DFT results

Compound; Symmetry; System; Theory; Result; measured
Mg; R-3m; -; EAM (force field); average volume per atom 23.1 Å³ per atom; Mg (P63/mmc): volume 23.24 Å³/atom (diffraction)
ordered Cu3Sn0.5Ge0.5; Pmm2; -; SevenNet-0 (machine-learned potential); average volume per atom 13.6 Å³ per atom; -
In2GeSiO7; Cm; -1% (001) biaxial strain; PBEsol; "strain-induced change in total energy 1.413 meV atom⁻¹; half-trace of the in-plane stress tensor (compression negative) -1.538 GPa"; -
TiNb2CN2; Imm2; uniaxial [001] strain of +0.75%; PET-OMAD-S (machine-learned potential); "strain-induced change in total energy 0.646 meV atom⁻¹; uniaxial stress σ (positive in tension) 2.604 GPa"; -